DFT results

PET-MAD-S 1.6 (machine-learned potential) predicts that a neutral Nb vacancy in TaNbRu6 (P4/mmm) (32-atom cell, from the pure elements) has a formation energy E_f of 4.33 eV.
Measurements on SiC (P63mc) find a band gap of 3.3 eV (4H, approximate). DFT (PBE) gives 4H-SiC (P63mc) a theoretical width of the largest electronic gap close to EF of 2.224 eV and a theoretical occupied-unoccupied gap of 2.224 eV.
DFT (PBEsol) gives the Zr_Lu defect in tetragonal LuCu5 (I-4m2) (1-in-4 doping, with -2% equibiaxial strain parallel to (001)) (remark: doubtful) an energy of substitution of 0.31 eV.
DFT (PBE) gives a (11-20)-oriented trigonal Sn2CGe surface (P3m1) (5.9 Å thick) a surface energy per unit area of 0.31 J m⁻².
PET-OMat-S (machine-learned potential) gives a (110)-oriented tetragonal MoGeSi surface (I4mm) (9.2 Å thick) a surface energy per unit area of 1.68 J m⁻².
MACE-MPA-0 (machine-learned potential) gives tetragonal KNa2AuO (P4/mmm) (remark: doubtful: the cell and its end members may not have kept one structure) a ΔE_mix vs. Pm-3m K3AuO and Pm-3m Na3AuO of 11.04 meV per atom.
DFT (PBE) gives NaCl-type hafnium monocarbide a mean atomic volume of 12.6 Å^3/atom.
DFT (PBE) predicts that a (10-10)-oriented trigonal CoNi2Si6 surface (P-3m1) (6.6 Å thick) has a surface energy per unit area of 1.57 J m⁻².
DFT (PBEsol) predicts that the neutral v_Ta defect in trigonal TaWMoP3 (P3m1) (supercell size: 24 atoms) has an average outward displacement of the defect's nearest neighbors of -0.057 Å and a maximum atomic displacement in the host lattice of 0.073 Å.
DFT (PBE) gives the neutral Ta_Nb defect in trigonal TaNbCN (P3m1) (supercell size: 36 atoms) a near-Fermi-level density of states (DOS, window half-width ≈ 0.4 eV) of 0.549 states/eV per atom.
DFT (PBEsol) gives a (010)-oriented orthorhombic Sr3Fe2O5 surface (Immm) (3.8 Å thick) a work function Φ of 2.45 eV.
DFT (PBEsol) predicts that a (100)-oriented orthorhombic TaWGe4 surface (Cmmm) (9.4 Å thick) has an average distance from each atom to its closest neighbor of 2.624 Å, an extent of the slab's atomic coordinates along the surface normal of 7.373 Å and a smallest interatomic separation of 2.544 Å.
Experimentally, WMoS2Se2 (alloy, P63/mmc) has an optical gap of 1.74 eV (nanostructure, UV-Vis absorbance). PBE+D3(BJ) gives the Cl_Se defect (next to 3 Mo) in trigonal WMoS2Se2 (P3m1) (1-in-8 replacement) a theoretical width of the largest electronic gap close to EF of 0.444 eV and a theoretical occupied-unoccupied gap of 0.000 eV.
Experiment gives Bi2O3 (phase not stated) a band gap of 2.8 eV (n-type electrode). DFT (PBEsol) gives Bi2O3 (R-3c) a theoretical energy band gap of 1.97 eV.
DFT (PBE) predicts that the neutral v_Ga defect in trigonal gallium(III) arsenide (GaAs) (P3m1) (36-atom simulation cell, Ga-rich chemical potentials) (remark: doubtful) has a formation energy E_f of 3.02 eV.
As measured, In2O3 (Ia-3) has an electron affinity of 4.5 eV. DFT (PBEsol) predicts that a (001) slab of monoclinic indium sesquioxide (In2O3) (C2/m) (6.6 Å thick) has a CBM depth below vacuum of 5.81 eV.
DFT (r2SCAN) gives a (100) slab of tetragonal chromium niobate (CrNbO4) (I-4m2) (7.7 Å thick) a CBM depth below vacuum of 4.28 eV.
r2SCAN+rVV10 gives a (110)-oriented tetragonal TiNiCuZn surface (P4mm) (4.3 Å thick) (remark: doubtful: it includes the strain energy of another functional's geometry) a surface energy per unit area of 1.75 J m⁻².
WC gives a (010)-oriented orthorhombic HfTiN2 surface (Pmmn) (8.8 Å thick) (remark: doubtful: it includes the strain energy of another functional's geometry) a surface energy per unit area of 1.63 J m⁻².
DFT (r2SCAN) predicts that orthorhombic PbCdSe2 (Pmn21) has a harmonic mean of the directional hole effective masses of 0.359 m₀.
LAK gives a (111) slab of cubic tin(II) fluoride (SnF2) (Fm-3m) (16.7 Å thick) a CBM depth below vacuum of 2.31 eV.
As measured, AlAs (F-43m) has a longitudinal speed of sound of 5.7 km/s (approximate, derived from GaAs/AlAs superlattice line frequencies with elastic model, along growth axis, Raman folded acoustic phonons) and a Debye temperature of 417 K (sphalerite). PBE+D3 gives cubic aluminum arsenide a polycrystalline longitudinal sound velocity of 5.853 km/s, a speed of sound (shear waves, polycrystal) of 3.336 km/s and a Debye characteristic temperature from elastic data of 385.1 K.
DFT (r2SCAN) gives the (001) surface of Ni2Cu5 (C2/m) (14.9 Å film) an average distance from each atom to its closest neighbor of 2.467 Å, an extent of the slab's atomic coordinates along the surface normal of 13.74 Å and a smallest interatomic separation of 2.440 Å.
SCAN predicts that a (010)-oriented orthorhombic Al2GaAs3 surface (Imm2) (18.3 Å thick) has a theoretical minimum vertical band gap of 1.850 eV.